Calculated properties

We ran HSE06+D3(BJ) on Sc3H2FBr3I3 (space group Cm) and found that its volume is 21.0 Å³ per atom. When ordered Ta0.5Nb0.5 (space group Cmme) is calculated with PBEsol+DMFT, the theoretical band gap is 0.00 eV. We ran PBEsol on Nb3Al2 (space group P4/mbm) and found that its formation energy is -0.26 eV per atom. When Cd5OTe4 (space group I-4m2) is calculated with HSE06, the theoretical smallest direct gap is 1.206 eV. We ran r2SCAN on wurtzite AlP and found that its energy relative to the zinc blende structure is 4.87 meV/atom. When Cd5S3Se2 (space group R-3m) is calculated with PET-MAD-S 1.6 (machine-learned potential), the lowest optical phonon at the zone centre (negative if imaginary) is 44.00 cm⁻¹. When ordered Mg0.25Cd0.25Hg0.25Zn0.25S (space group Pm) is calculated with HSE06, the theoretical smallest direct gap is 2.239 eV. When CsKAuP (space group P21/m) (under 4 GPa) is calculated with r2SCAN, the volume is 27.8 Å³ per atom. We ran r2SCAN on LaCuZnGe2 (space group I-4m2) and found that its volume is 18.8 Å³ per atom. When BaCu4As2 (space group Cmmm) (+2.4% (100) biaxial strain) is calculated with r2SCAN, the lattice constant a is 4.027 Å, the lattice constant b is 15.70 Å, the lattice constant c is 4.223 Å, the density is 6.733 g/cm³, the mean distance to the nearest neighbour is 2.564 Å and the shortest distance from Ba to its first shell of neighbours is 3.487 Å. When ordered Ba0.25Ca0.75ZnGe (space group C2/m) (-0.8% uniaxial deformation along [001]) is calculated with r2SCAN, the longest distance from Ca to its first shell of neighbours is 3.411 Å and the mean transverse strain is 0.173 %. When Heusler TaCo2Al (-0.75% uniaxial deformation along [110]) is calculated with PBEsol+SOC, the theoretical band gap is 0.00 eV. We ran HSE06 on Sc2GeS (space group R-3m) and found that its elastic Debye temperature is 432.8 K. When Zn3Al (space group C2/m) (-2% (010) biaxial strain) is calculated with optB88-vdW (remark: doubtful: the k-mesh, or the interpolation on it, may be too coarse), the volume is 15.1 Å³ per atom. Experimentally, CF4 (C2/c) at ambient pressure has a volume of 13.28 Å³/atom (diffraction). When α-CF4 (space group C2/c) (at 1 GPa) is calculated with PET-OMAD-S+D3(BJ) (machine-learned potential), the volume is 12.2 Å³ per atom. We ran HSE06 on ordered Cs0.5KRb0.5AuP (space group Pm) and found that its mean electron effective mass is 0.41 electron masses.